Computed values

rhombohedral BiIn$_3$O$_8$Sr$_2$ (R3m, no. 160), temp. 300 K | r²SCAN | cubic forces at classical thermal displacements percent of harmonic: 18 | four phonon percent of heat carrying phonons scattering: 5 | tunnelling percent of conductivity: 7
orthorhombic AsTeTi (Immm, no. 71), holes | r2SCAN+SOC (remark: The undoped crystal's own electrons and holes change the coefficient by 10 μV/K or more up to 10²¹ per cm³ at 300 K, up to 10²¹ at 600 K and up to 10²¹ at 900 K, and the second set's often at heavier doping and lower temperature too. Those values, of which some even have their sign reversed, hang on the overlap, and on giving electrons and holes the same relaxation time. r2SCAN can close a real gap. HSE06 gives these bands no gap) | Seebeck coefficient at 300 K (doping 1e+18 per cm³): 11 μV/K | Seebeck coefficient at 300 K (doping 1e+19 per cm³): 12 μV/K | Seebeck coefficient at 300 K (doping 1e+20 per cm³): 13 μV/K | Seebeck coefficient at 300 K (doping 1e+21 per cm³): 14 μV/K
tetragonal AgAlMg$_2$Te$_4$ (I$\bar{4}$2m, no. 121), holes | HSE06+SOC | highest power factor over relaxation time (300 K): 7.5 ×10¹⁰ W/(m K² s) | highest power factor over relaxation time (600 K): 21 ×10¹⁰ W/(m K² s) | highest power factor over relaxation time (900 K): 31 ×10¹⁰ W/(m K² s)
tetragonal InTe$_2$Tl | r2SCAN+rVV10 | nearest neighbours (In–Te): 2.83 Å | nearest neighbours (Tl–Tl): 3.61 Å
K2SrTa2O7 (I4/mmm) | r²SCAN | volume: 14 Å³/atom; vs expt.: volume 14.42 Å³/atom (diffraction)
2H-NbS$_2$ | r2SCAN+rVV10 | rms displacement at 298 K (Nb, c): 0.098 Å | rms displacement at 298 K (Nb, perpendicular to c): 0.066 Å | rms displacement at 298 K (S, c): 0.092 Å | rms displacement at 298 K (S, perpendicular to c): 0.081 Å
orthorhombic BrInO (Pmmn, no. 59), temp. 300 K | r2SCAN+rVV10 | median speed (heat carriers along the worst direction): 1.2 km/s | median lifetime (heat carriers along the worst direction): 31 ps
In4S3 (Pnnm) | r2SCAN and r2SCAN+rVV10 | highest polar longitudinal frequency: 299 cm-1
CsFeO2 (Fd-3m) | r2SCAN+U and HSE06 (remark: has imaginary modes) | electronic permittivity: 3.72 | refractive index: 1.93 | birefringence: 0.000 | reflectance below the gap: 0.100 | electronic polarisability: 8.83 Å³ per formula unit | highest polar longitudinal frequency: 815 cm-1
orthorhombic LaNiSn$_2$ (Cmcm, no. 63) | r²SCAN | rms displacement at 298 K (La, a): 0.087 Å | rms displacement at 298 K (La, b): 0.093 Å | rms displacement at 298 K (La, c): 0.089 Å | rms displacement at 298 K (Ni, a): 0.097 Å | rms displacement at 298 K (Ni, b): 0.088 Å | rms displacement at 298 K (Ni, c): 0.096 Å
Al5As3S3 (Pmm2), at 600 K | r²SCAN | frequency below which heat is carried in 100 nm grains (50%): 78 cm-1 | frequency below which heat is carried in 100 nm grains (90%): 148 cm-1
monoclinic F$_8$MnZn$_3$ (Cm, no. 8) | r2SCAN+U | mean phonon frequency (Zn): 188 cm-1 | mean phonon frequency (Mn): 208 cm-1 | mean phonon frequency (F): 270 cm-1
hexagonal CuSbSr (P6$_3$/mmc, no. 194) | HSE06+SOC | undoped carriers of each sign (300 K): 1.5e+17 per cm³ | undoped carriers of each sign (600 K): 3.9e+18 per cm³ | undoped carriers of each sign (900 K): 1.6e+19 per cm³
ScSn2 (I41/amd) | PBEsol+SOC | superconducting gap: 0.038 meV | London penetration depth: 57 nm | coherence length: 2100 nm | Sommerfeld coefficient with phonon enhancement: 4.9 mJ/(K² mol of formula units) | states of both spins at Fermi level: 0.49 per eV per atom | plasma energy: 4.1 eV
cubic O$_3$PbTi, holes | HSE06+SOC | Seebeck coefficient at 300 K (doping 1e+18 per cm³): 496 μV/K | Seebeck coefficient at 300 K (doping 1e+19 per cm³): 301 μV/K | Seebeck coefficient at 300 K (doping 1e+20 per cm³): 126 μV/K | Seebeck coefficient at 300 K (doping 1e+21 per cm³): 34 μV/K
tetragonal CdHgS$_2$ (P$\bar{4}$m2, no. 115) | r2SCAN+rVV10 and r2SCAN (remark: signs depend on the cell's orientation) | piezoelectric strain coefficient (d15): -28.2 pC/N | piezoelectric strain coefficient (d31): -10.3 pC/N
orthorhombic BaCr$_2$O$_4$ (Pmmn, no. 59) | r2SCAN+U | mean linear thermal expansion (100 K): 2.3 ppm/K | mean linear thermal expansion (200 K): 5.0 ppm/K | mean linear thermal expansion (300 K): 6.6 ppm/K | mean linear thermal expansion (400 K): 7.4 ppm/K | mean linear thermal expansion (500 K): 7.8 ppm/K | mean linear thermal expansion (700 K): 8.2 ppm/K
α-CsO$_4$Re (I4$_1$/amd, no. 141) | r²SCAN (remark: has imaginary modes) | electronic permittivity: 2.52 | refractive index: 1.59 | birefringence: 0.006 | reflectance below the gap: 0.052 | electronic polarisability: 10.4 Å³ per formula unit | highest polar longitudinal frequency: 972 cm-1
WNi4 (I4/m) | r²SCAN | rms displacement along one axis at 0 K (W): 0.027 Å | rms displacement along one axis at 0 K (Ni): 0.038 Å
monoclinic Li$_4$N$_6$Si$_2$Sr$_3$ (C2/m, no. 12) | r²SCAN | static permittivity: 21
Zn3BeTe4 (I-42m) | r²SCAN | powder d: 30.6 pm/V | largest d with pump and harmonic polarised alike: 41.8 pm/V | Miller ratio: 0.106 pm/V
monoclinic BaGaH$_5$ (P2$_1$, no. 4), holes | r2SCAN+SOC | Seebeck coefficient at 900 K (doping 1e+18 per cm³): 675 μV/K | Seebeck coefficient at 900 K (doping 1e+19 per cm³): 477 μV/K | Seebeck coefficient at 900 K (doping 1e+20 per cm³): 285 μV/K | Seebeck coefficient at 900 K (doping 1e+21 per cm³): 125 μV/K
monoclinic Al$_2$GeO$_7$Sr$_2$ (P2$_1$, no. 4), temp. 600 K | r²SCAN | lattice thermal conductivity within one 100 nm grain (a): 1.3 W/(m K) | lattice thermal conductivity within one 100 nm grain (b): 1.9 W/(m K) | lattice thermal conductivity within one 100 nm grain (c): 1.8 W/(m K)
monoclinic AgF$_4$In (P2$_1$/c, no. 14) | r²SCAN | static permittivity: 13